Simulation summary

Task: estimate the HSE06@PBE result for a two-dimensional structure of 2H-WTe₂ (3 monolayers).
Answer: calculated smallest direct gap 1.556 eV

Q: What does DFT-PBE give for the YNbO₄ (0 0 1) surface (P2/c) (7.9 Å slab)?
A: The calculated smallest direct gap is 3.638 eV.
Measurements on bulk YNbO4 (monoclinic fergusonite, C2/c) find a band gap of 4.55 eV (powder, UV-vis diffuse reflectance).

Task: estimate the PW91 result for the CoP₂ (0 1 0) surface (P2₁/c) (5.5 Å slab).
Answer: calculated smallest direct gap 0.569 eV
In the lab, bulk CoP2 (P21/c) shows a band gap of 0.34 eV (powder, temperature dependence of resistivity).

Q: What does DFT-r2SCAN give for marcasite-type RuSb2 (Pnnm)?
A: The calculated smallest direct gap is 0.641 eV.
Experiment gives it a smallest direct gap of 0.79 eV (orthorhombic marcasite-type, single crystal, along c, infrared reflectivity).